First-principles data

r2SCAN predicts that In5N2As3 in Imm2, no. 44 (remark: without LO-TO splitting) has a maximum zone-center phonon frequency (no LO-TO splitting) of 535 cm^-1.

PBEsol predicts that Zr2GeN in P63/mmc, no. 194 (remark: without LO-TO splitting) has a maximum zone-center phonon frequency (no LO-TO splitting) of 537 cm^-1.

When CdS (F-43m) is measured, the highest zone-centre phonon is 246 cm⁻¹ (film, 4.1 nm, 100 K, in situ resonant Raman). r2SCAN gives rock-salt CdS in Fm-3m (-1% biaxial strain in the (110) plane) (remark: without LO-TO splitting) a maximum zone-center phonon frequency (no LO-TO splitting) of 160 cm^-1.

rigid-ion Morse (force field) predicts that Mg5NiO6 in C2/m (remark: without LO-TO splitting) has a maximum zone-center phonon frequency (no LO-TO splitting) of 695 cm^-1.

AM05 predicts that Rb2NaCaF6 in Fm-3m, no. 225 (remark: without LO-TO splitting) has a maximum zone-center phonon frequency (no LO-TO splitting) of 379 cm^-1.

r2SCAN gives Ta3W2Mo in P4/mmm, no. 123 (remark: without LO-TO splitting) a maximum zone-center phonon frequency (no LO-TO splitting) of 228 cm^-1.

r2SCAN+D3(BJ) gives chalcopyrite-type CuPN2 (-1.6% biaxial strain in the (110) plane) (remark: without LO-TO splitting) a maximum zone-center phonon frequency (no LO-TO splitting) of 1051 cm^-1.

HSE06 gives Ni5Al3 in Cmmm (+2% biaxial strain in the (100) plane) (remark: without LO-TO splitting) a maximum zone-center phonon frequency (no LO-TO splitting) of 397 cm^-1.

r2SCAN gives VSi2 in Fddd, no. 70 (remark: without LO-TO splitting) a maximum zone-center phonon frequency (no LO-TO splitting) of 482 cm^-1.

r2SCAN+D3(BJ) gives PdO2 in P63mc, no. 186 (+1.5% biaxial strain in the (0001) plane) (remark: without LO-TO splitting) a maximum zone-center phonon frequency (no LO-TO splitting) of 594 cm^-1.

vdW-DF3-opt2 gives Ga4PAsSb2 in Pmm2, no. 25 (-0.75% uniaxial strain along [010]) (remark: without LO-TO splitting) a maximum zone-center phonon frequency (no LO-TO splitting) of 315 cm^-1.

CHGNet 0.3.0+D3(BJ) (machine-learned potential) predicts that CuGaI4 in I-4, no. 82 (at 1 GPa) (remark: without LO-TO splitting) has a maximum zone-center phonon frequency (no LO-TO splitting) of 166 cm^-1.

LDA gives Ga2Se2Te in Immm, no. 71 (remark: without LO-TO splitting) a maximum zone-center phonon frequency (no LO-TO splitting) of 218 cm^-1.

r2SCAN gives CuAlTe2 in I-42d (remark: without LO-TO splitting) a maximum zone-center phonon frequency (no LO-TO splitting) of 319 cm^-1.

r2SCAN gives SrAl2Te4 in P4/nbm (-2% biaxial strain in the (110) plane) (remark: without LO-TO splitting) a maximum zone-center phonon frequency (no LO-TO splitting) of 374 cm^-1.

rVV10 gives MgBiSbF12 in P1, no. 1 (remark: without LO-TO splitting) a maximum zone-center phonon frequency (no LO-TO splitting) of 637 cm^-1.

r2SCAN+D4 gives Ba2CaO3 in C2/c (remark: without LO-TO splitting) a maximum zone-center phonon frequency (no LO-TO splitting) of 574 cm^-1.

PBEsol gives Ti6SiAs in Pm-3, no. 200 (remark: without LO-TO splitting) a maximum zone-center phonon frequency (no LO-TO splitting) of 320 cm^-1.

r2SCAN gives MgCd2Zn5Te8 in P3m1 (remark: without LO-TO splitting) a maximum zone-center phonon frequency (no LO-TO splitting) of 285 cm^-1.

PET-OMAD-S (machine-learned potential) gives CuAl4 in I4/mmm, no. 139 (remark: without LO-TO splitting) a maximum zone-center phonon frequency (no LO-TO splitting) of 290 cm^-1.

SevenNet-0 (machine-learned potential) gives BaMgAs2 in P-6m2, no. 187 (remark: without LO-TO splitting) a maximum zone-center phonon frequency (no LO-TO splitting) of 209 cm^-1.

PBEsol predicts that TaIrNi in P63/mmc, no. 194 (remark: without LO-TO splitting) has a maximum zone-center phonon frequency (no LO-TO splitting) of 247 cm^-1.

rVV10 predicts that Tl2O2ClI in Pmm2, no. 25 (+3.6% biaxial strain in the (001) plane) (remark: without LO-TO splitting) has a maximum zone-center phonon frequency (no LO-TO splitting) of 450 cm^-1.

r2SCAN gives MgGeP2O8 in C2/m (+1% uniaxial strain along [001]) (remark: without LO-TO splitting) a maximum zone-center phonon frequency (no LO-TO splitting) of 1249 cm^-1.

r2SCAN predicts that Zr3Ru in Immm, no. 71 (remark: without LO-TO splitting) has a maximum zone-center phonon frequency (no LO-TO splitting) of 219 cm^-1.

LDA gives CaCsSCl in R3m, no. 160 (remark: without LO-TO splitting) a maximum zone-center phonon frequency (no LO-TO splitting) of 274 cm^-1.

PET-OMAD-S (machine-learned potential) gives Nb2Ag in I4/mmm, no. 139 (remark: without LO-TO splitting) a maximum zone-center phonon frequency (no LO-TO splitting) of 208 cm^-1.

rVV10 gives PtTeCl2 in P21/m, no. 11 (remark: without LO-TO splitting) a maximum zone-center phonon frequency (no LO-TO splitting) of 261 cm^-1.

PBEsol predicts that Cd4SnS5 in I4/mmm (remark: without LO-TO splitting) has a maximum zone-center phonon frequency (no LO-TO splitting) of 262 cm^-1.

PBEsol gives CaMg5Se6 in C2/m, no. 12 (at 8 GPa) (remark: without LO-TO splitting) a maximum zone-center phonon frequency (no LO-TO splitting) of 349 cm^-1.

r2SCAN+D3(BJ) predicts that ScAs3Se6 in R3m (remark: without LO-TO splitting) has a maximum zone-center phonon frequency (no LO-TO splitting) of 302 cm^-1.

Stillinger-Weber (force field) gives Zn7Se5Te2 in R3m, no. 160 (remark: without LO-TO splitting) a maximum zone-center phonon frequency (no LO-TO splitting) of 326 cm^-1.